Calculated properties

WAlO4 in Cmmm, -1.5% uniaxial deformation along [010] by GGA-PBEsol → calculated band gap 0.00 eV
wadsleyite (Mg2SiO4), at 10 GPa by HSE → calculated smallest direct gap 7.019 eV, 50th-percentile optical transition energy 15.21 eV; vs experiment: Mg2SiO4 (forsterite, Pnma) at ambient pressure: band gap = 8.8 eV
MgSc2S4 in R-3m, +3.6% shear deformation between [11-20] and [1-100] by r²SCAN+D3(BJ) → harmonic average of the effective mass of holes over crystal directions 1.544 m_0, E(ε) − E(0) 1.640 meV per atom, shear stress 0.622 GPa
VNi3AlGa in P4mm by PET-OMat-S (machine-learned potential) (remark: without LO-TO splitting) → highest Γ-point phonon frequency 322 1/cm
MnSbS2Br in C2/m, -3% (001) biaxial strain, out-of-plane dimension fixed by r²SCAN → maximum local spin moment 4.455 Bohr magnetons, E(ε) − E(0) 15.51 meV per atom, avg. in-plane stress (+ = tension) -3.759 GPa
GdScSn in I4/mmm by PET-OMat-S (machine-learned potential) → mean atomic volume 27.4 Å³/atom
Mn2IrCo2PdGa2 in P-4m2, at 2 GPa by GGA-PBEsol → mean atomic volume 12.6 Å³/atom
Ti6Ge2Ta in P-62m by WC → E_form -0.31 eV/atom
Ti3AsO2 in P-3m1 by WC (remark: doubtful: it includes the strain energy of another functional's geometry) → E_form -1.81 eV/atom
Ba2Ge2AsP3 in C2, +0.8% uniaxial deformation along [001] by TASK → calculated band gap 1.21 eV
As in R-3m by r²SCAN+D3(BJ) → mean atomic volume 29.0 Å³/atom; vs experiment: As (Cmce): volume = 22.43 Å³/atom (diffraction)
V4FeSe4 in I4/m by r²SCAN (remark: doubtful) → E_form -0.66 eV/atom
CaMnO2 in P4/mmm, spins up-up-down-down by GGA-PBEsol → mean nearest-neighbour (NN) spacing 2.048 angstrom
Sr2TaNbN2O4 in P4cc by PBEsol+DMFT → calculated band gap 2.21 eV
Ta3WO6 in R3 by GGA-PBEsol → a 4.803 angstrom, cell parameter along the c axis 16.75 angstrom, density 12.25 g/cc, mean nearest-neighbour (NN) spacing 2.096 angstrom
Hf3MoN3 in R3m, at 3 GPa by r²SCAN → density of states N(E) averaged over approximately E_F ± 0.2 eV 0.669 states/eV per atom